Compound, Symmetry, Case, Theory, Remark, Result, measured
S2Se2SnTi, P2/m, (100)-plane biaxial strain: -2%, PBE+D3(BJ), -, maximum first-shell Sn–neighbour separation r_max 2.704 Å; lattice strain perpendicular to the (100) planes 2.764 %, -
AlN, -, -, CHGNet 0.3.0 (machine-learned potential), -, G_VRH 69.96 GPa; isotropic Young's modulus in the Voigt–Reuss–Hill (VRH) scheme 189.5 GPa; stiffness matrix element C11 314.1 GPa; stiffness matrix element C12 181.5 GPa; stiffness matrix element C13 162.0 GPa; stiffness matrix element C33 310.0 GPa, "shear modulus = 127 GPa (ceramic, hot pressed, 1% porosity), Young's modulus = 340 GPa, C11 = 390 GPa (wurtzite), C12 = 140 GPa (hexagonal, single crystal, extracted by fitting measured SAW data, surface acoustic wave velocities), C13 = 99 GPa, C33 = 395 GPa (hexagonal, single crystal, 298 K)"
SiSn, Pmma, "+1.5% (001) biaxial strain, out-of-plane dimension fixed", PET-MAD-S 1.6 (machine-learned potential), without LO-TO splitting, highest phonon wavenumber at q = 0 (without LO–TO splitting) 406 cm⁻¹, -
GeSSe, -, "sheet, on the lattice of SnSSe", DFT-PBEsol, -, electron effective mass 0.32 m₀, -
CrMo2N6W3, C2/m, (001)-plane biaxial strain: +2.4%, r2SCAN+rVV10, -, density of states N(E) averaged over approximately E_F ± 0.4 eV 0.387 states/eV per atom; spin polarization near E_F 8.49 %; max. atomic spin moment m_s 2.608 μ_B, -
CoFe2Pd, P4/mmm, (001)-plane biaxial strain: -1.5%, DFT-PBEsol, -, density of states N(E) averaged over approximately E_F ± 0.2 eV 0.771 states/eV per atom; average v_F 3.289 10⁵ m/s; spin polarization near E_F -60.54 %; max. atomic spin moment m_s 2.854 μ_B, -
1T-HfSe2, -, "+1% (0001) biaxial strain, out-of-plane dimension fixed", PET-OMat-S+D3(BJ) (machine-learned potential), without LO-TO splitting, highest phonon wavenumber at q = 0 (without LO–TO splitting) 216 cm⁻¹, -
S3SeTi2, P3m1, -, DFT (LDA), -, lowest ω_opt(Γ) (< 0 if imaginary) 43.78 cm⁻¹, -
InAgCu2, P-3m1, -, DFT-PBEsol, -, compression modulus 106 GPa, -
Mo2S4Se2W, P3m1, +2.25% axial strain in the [1-100] direction, DFT-PBE, -, electron effective mass 0.61 m₀, -
Cl6CsRbSn2, P4/mmm, -, DFT-PBE, -, directionally averaged hole effective mass (harmonic mean) 0.073 m₀, -
NbO10Ta3, Pm, "+1.6% (001) biaxial strain, out-of-plane dimension fixed", DFT (LDA), doubtful, E(ε) − E(0) 9.898 meV/atom, -
NbWS2Te2, P3m1, +1% uniaxial strain along [1-100], DFT-PBE, -, density of states N(E) averaged over approximately E_F ± 0.2 eV 0.631 states/eV per atom, -
AlGaIn2O6, P-6m2, -, vdW-DF-C09, -, directionally averaged hole effective mass (harmonic mean) 1.711 m₀, -
O6Pb2TiZr, P4/mmm, -, DFT-PBEsol, -, formation energy -2.4 eV/atom, -
BaO6PbSn2, P4/mmm, -, MACE-MPA-0 (machine-learned potential), -, lowest ω_opt(Γ) (< 0 if imaginary) -95.10 cm⁻¹, -
MgO2Zn, P3m1, "ordered, space group P3m1, 50% unlike pairs", DFT-PBEsol, -, configurational energy relative to the ordered P3m1 structure containing 33% unlike pairs -2.612 meV/atom, -
GaInSeTe, P-3m1, (0001)-plane biaxial strain: +2%, r2SCAN+rVV10, -, V/N 31 Å3/atom, -
GaInN2, P3m1, -, GW (G0W0 from PBEsol), -, computed smallest valence-to-conduction band gap at the same k-point 0.739 eV, "In0.5Ga0.5N (alloy, wurtzite, P63mc): band gap = 1.75 eV (film, 295 K, optical absorption)"
Ge2SSe, -, nanosheet, PBE0@PBE, -, electron affinity 2.8 eV, -
1T-Se2Sn, -, +1.5% axial strain in the [1-100] direction, DFT (LDA), -, V/N 25 Å3/atom, unstrained Se2Sn (P-3m1): volume = 25.73 Å³/atom (diffraction)
Hf3N7Zr4, C2/m, -, r2SCAN+rVV10, -, density of states N(E) averaged over approximately E_F ± 0.4 eV 0.285 states/eV per atom, -
CuMnN2Rb, P-4m2, at a pressure of 6 GPa, DFT-PBE, -, net spin moment 0.6 μ_B/atom, -
Ag2BaS2, P-3m1, -, PBE0, -, computed smallest valence-to-conduction band gap at the same k-point 2.732 eV, -
GaRbTe2, P63/mmc, -, DFT-PBE, doubtful, density of states N(E) averaged over approximately E_F ± 0.2 eV 0.189 states/eV per atom, -
AlO3Y, Imma, -, DFT (LDA), -, formation energy -3.7 eV/atom, "AlO3Y (perovskite, Pnma): formation enthalpy = -1813.4 kJ/mol, or -3.7589 eV/atom (298 K)"
BrNTi2, P-6m2, -, PET-OMat-S (machine-learned potential), -, compression modulus 122 GPa, -
AsIn4P3, R3m, (0001)-plane biaxial strain: +1%, GFN1-xTB (tight binding), -, V/N 27 Å3/atom, -
LaSb2, Cmce, -1.2% biaxial strain in the (001) plane, DFT-PBEsol, doubtful, density of states N(E) averaged over approximately E_F ± 0.4 eV 0.371 states/eV per atom; E(ε) − E(0) 2.706 meV/atom, -
Na2Ti8CrO19, C2/m, -, PBE+U, -, a 12.31 Å; unit cell dimension b 3.780 Å; c-axis length 15.79 Å; angle β between the conventional lattice vectors a and c 104.0 degrees, -
CuSe, P4/nmm, -, r2SCAN+rVV10, -, V/N 19 Å3/atom, CuSe (P63/mmc): volume = 19.31 Å³/atom (diffraction)
Al4C5HfZr, R3m, (0001)-plane biaxial strain: +0.75%, PET-OMat-S (machine-learned potential), -, E(ε) − E(0) 1.881 meV/atom; mean in-plane stress (negative in compression) 3.285 GPa, -